{"formula": "ReSTe", "sg": "R3m, no. 160", "xc": "LDA", "electronic density of states near the Fermi level (within about 0.2 eV) [states/eV per atom]": 0.598, "average Fermi velocity [10⁵ m/s]": 4.245}
{"formula": "3R-tungsten disulfide", "sg": "R3m, no. 160", "case": "under uniaxial strain of +2% in the [0001] direction, other dimensions fixed", "experiment": "unstrained WS2 (3R, R3m): smallest direct gap 2.06 eV (77 K, A exciton transition energy, exciton binding not added)", "xc": "r2SCAN+D3(BJ)", "calculated smallest direct gap [eV]": 1.985}
{"formula": "anti-Ruddlesden–Popper Ba4As2O", "sg": "I4/mmm", "xc": "PBEsol", "average volume per atom [Å^3/atom]": 32.5}
{"formula": "barium hydride", "sg": "Fm-3m, no. 225", "experiment": "BaH2 (Pnma): volume 18.54 Å³/atom (diffraction)", "xc": "r2SCAN", "average volume per atom [Å^3/atom]": 21.1}
{"formula": "O6Pb2SbSc", "sg": "Fm-3m, no. 225", "xc": "r2SCAN", "average electron effective mass [m0]": 0.31}
{"formula": "body-centered cubic tantalum", "experiment": "volume 18.06 Å³/atom (diffraction)", "xc": "PBE", "average volume per atom [Å^3/atom]": 18.2}
{"formula": "N3NbTiZr", "sg": "I4mm, no. 107", "xc": "PET-OMat-S (machine-learned potential)", "G_VRH [GPa]": 111.9, "Hill-averaged Young's modulus [GPa]": 291.7, "c11 [GPa]": 438.7, "c12 [GPa]": 222.2, "c13 [GPa]": 124.5, "c33 [GPa]": 417.9}
{"formula": "As2In3Sb", "sg": "Imm2, no. 44", "xc": "PBEsol", "density [g cm⁻³]": 5.635, "mean NN distance [angstrom]": 2.665, "lattice parameter a [angstrom]": 4.411, "lattice constant b [angstrom]": 13.23, "c-axis lattice parameter [angstrom]": 6.223, "mean Sb-site bond distance (CN = 4) [angstrom]": 2.802}
{"formula": "AlSc2N3", "sg": "P-3m1", "xc": "PBEsol", "hole effective mass (harmonic mean over directions) [m0]": 0.442}
{"formula": "Mo4Si8Ti3Zr", "sg": "C2, no. 5", "xc": "PBE", "remark": "doubtful: it includes the strain energy of another functional's geometry", "formation energy from the elements [eV/atom]": -0.33}
{"formula": "tetragonal CoLa2O4", "sg": "I4/mmm, no. 139", "case": "(110) plane strained biaxially by +1%", "xc": "MACE-MPA-0 (machine-learned potential)", "energy relative to the unstrained structure [meV per atom]": 1.777, "half-trace of the in-plane stress tensor (compression negative) [GPa]": 2.046}
{"formula": "CoPtSi2", "sg": "P4/mmm, no. 123", "xc": "RPBE", "electronic density of states near the Fermi level (within about 0.2 eV) [states/eV per atom]": 0.629, "average Fermi velocity [10⁵ m/s]": 4.874}
{"formula": "NbO8Ti2W", "sg": "Cm, no. 8", "xc": "PET-OMat-S (machine-learned potential)", "remark": "doubtful: it relaxed to a cell whose proportions differ from the given one's by over 8%", "average volume per atom [Å^3/atom]": 12.9}
{"formula": "InN3Sc2", "sg": "P-3m1, no. 164", "case": "(0001) plane strained biaxially by -2.4%", "xc": "PET-MAD-S 1.6 (machine-learned potential)", "remark": "without LO-TO splitting", "highest Γ-point phonon frequency [cm⁻¹]": 683}
{"formula": "Ge2TiV", "sg": "Pmm2, no. 25", "case": "sheared by +0.75% between the [001] and [010] axes", "xc": "PBE", "calculated energy band gap [eV]": 0.00}
{"formula": "SbTe", "sg": "Fm-3m, no. 225", "xc": "PBEsol", "remark": "doubtful", "electronic density of states near the Fermi level (within about 0.2 eV) [states/eV per atom]": 0.669, "average Fermi velocity [10⁵ m/s]": 13.21}
{"formula": "Al2C2Cr2NbTa", "sg": "P3m1, no. 156", "xc": "SevenNet-l3i5 (machine-learned potential)", "formation energy from the elements [eV/atom]": -0.32}
{"formula": "Bi3Sb2Te5", "sg": "R-3m, no. 166", "xc": "revPBE", "electronic density of states near the Fermi level (within about 0.2 eV) [states/eV per atom]": 0.560}
{"formula": "rock-salt rubidium chloride", "experiment": "band gap 8.2 eV (rocksalt, 80 K, direct, Γ15(3/2)-Γ1 interband threshold, optical absorption)", "xc": "GW (G₀W₀@PBE)", "calculated energy band gap [eV]": 7.76}
{"formula": "stishovite (SiO2)", "sg": "P42/mnm", "case": "+3% uniaxial strain along [100], other dimensions held", "experiment": "unstrained SiO2 (P42/mnm): optical gap 8.75 eV (single crystal, 290 K, optical absorption threshold)", "xc": "HSE06@PBE", "calculated smallest direct gap [eV]": 7.107}
{"formula": "Al2N4ScY", "sg": "C2, no. 5", "xc": "SevenNet-0 (machine-learned potential)", "highest Gamma-point phonon wavenumber of the calculated cell [cm⁻¹]": 701.2, "relative energy taking the Pmm2 atomic ordering with 46% unlike-species pairs as zero [meV per atom]": -1.986}
{"formula": "AlAs2Ga2Sb", "sg": "P3m1, no. 156", "case": "[11-20] axis strained uniaxially by +1%", "xc": "PBE0+D3(BJ)-ATM", "calculated energy band gap [eV]": 1.21}
{"formula": "Cs2GeI6", "sg": "Fm-3m, no. 225", "case": "at the lattice parameters of Cs2SnI6", "xc": "PBE", "calculated energy band gap [eV]": 0.00}
{"formula": "Li4NbO4", "sg": "I4/m, no. 87", "case": "[100] axis strained uniaxially by -1.5%", "xc": "PBEsol", "average volume per atom [Å^3/atom]": 10.5}